First-principles data

Formula  Space group  System  Functional  Result  experiment
Sr₂MgZnP₂F₂  P4̄m2  superlattice period 1 + 1  r2SCAN  onset of the high-absorption region (α ≥ 10/μm) 3.353 eV; reflectance at 589 nm 22.45 %; index of refraction at 589 nm 2.801; optical extinction coefficient at a wavelength of 589 nm 0.020; index of refraction at 193 nm 1.167; optical extinction coefficient at a wavelength of 193 nm 2.160  -
CoNi  P4/nmm  superlattice period 4 + 4  PBEsol+SOC  electronic density of states near the Fermi level (within about 0.4 eV) 1.270 states/eV per atom; largest local magnetic moment (spin contribution) 1.624 μB; magnitude of the largest atomic orbital magnetic moment 0.071 μB  CoNi (alloy, Fm-3m): ordered moment 1.8 μB (for Co, neutron diffuse scattering)